At the PBE level, Mn₂Co₄GeSb (#166) (-3% biaxial strain parallel to (0001), zero out-of-plane strain) shows a D(E) averaged from about 0.2 eV below to about 0.2 eV above EF of 0.401 states/eV per atom, a degree of spin polarisation around EF of 14.25 % and a maximum site-projected spin moment of 3.373 Bohr magnetons.
According to LDA, BaGeF₂I₂ (#166) has a calculated band gap of 1.60 eV.
At the PW91 level, LaFe₃Pb₂ (#191) (at 3 GPa) shows a net magnetic moment μ of 0.96 μB per atom.
According to LDA, ordered Sc₀.₅Al₀.₅N (#166) ((101̄0) biaxial strain, ε = +3.6%) has a hole eff. mass (directional harmonic avg.) of 0.466 m0.
According to HSE06@PBE, germanium(IV) bromide (#215) ((001) biaxial strain, ε = +4.5%) has a calculated minimum vertical band gap of 3.751 eV.
At the PBEsol level, ZrTiCu2 (Amm2) (+0.8% biaxial strain in the (100) plane) shows a mean atomic volume of 15.7 Å3/atom.
According to PBE+D3(BJ), a 2D sheet of bismuth triselenide has a formation enthalpy of -0.32 eV atom⁻¹.
According to PBE, CuAg₃Cl₄ (#215) has a lowest zone-center optical phonon frequency (negative if imaginary) of 27.11 1/cm.
At the SevenNet-l3i5+D3(BJ) (machine-learned potential) level, calcium fluoride (#26) shows a mean atomic volume of 14.3 Å3/atom. As measured, CaF2 (Fm-3m) has a volume of 13.50 Å³/atom (100 K, diffraction).
At the PBE level, KLaTi2O6 (Amm2) shows an electron effective mass m* of 0.97 m0.
At the WC level, ordered Mo₀.₅W₀.₅Co₂ (#216) (remark: doubtful) shows a net magnetic moment μ of 0.16 μB per atom.
At the PBE level, alpha-Al2O3 (R-3c) shows an electron effective mass m* of 0.37 m0.
According to PBE, Cu2MgMn3O8 (R-3m) has a mean atomic volume of 10.3 Å3/atom.
According to PBEsol, Fe2NiPtB4 (Pm) has a shortest B–neighbor distance in the first coordination shell of 1.834 angstrom and a distance from B to its farthest first-shell neighbor of 2.283 angstrom.
According to EAM (force field), PtFeCo3Ni3 (P4mm) (-1.5% biaxial strain in the (001) plane, other dimensions held) has an E(ε) − E(0) of 6.358 meV/atom and a mean in-plane stress σ∥ (positive = tensile) of -6.219 GPa.
At the Stillinger-Weber (force field) level, wurtzite mercuric telluride ((112̄0) biaxial strain, ε = +1.5%) shows a lowest zone-center optical phonon frequency (negative if imaginary) of 37.56 1/cm.